Simulation summary

According to DFT-PBEsol, Ca3AsN in Im-3 has a density of 3.33 g/cc.
According to hybrid DFT (HSE06), CuTaS3 in Pnma has a computed Eg (direct) of 1.18 eV. Experiment gives it an optical gap of 1.0 eV (roughly, at an unstated temperature, by diffuse reflectance, on a powder).
At the r²SCAN+rVV10, against HSE06's band edges level, S on Cl's site in KCdCl3 in Pnma shows a depth of the defect's deepest level from the nearer band edge of 1.93 eV, a donor energy level below the bottom of the conduction band of 3.60 eV and a dopant acceptor ionisation energy (Ea − Ev) of 1.93 eV.
According to VASP (PBEsol with hybrid band edges), lithium-doped Cu2O with a dopant concentration of 10^17.6 cm⁻³, annealed at 550 °C after growth at 1100 °C, an anion share of 1 and a hydrogen partial pressure of 10^−0.5 bar (remark: hydrogen from H2 or its compound with the anion, whichever gives it the lower chemical potential) has a compensating charge density (log10 of the value in cm⁻³) of 19.84 and a chemical potential excess over saturation of -0.971 eV.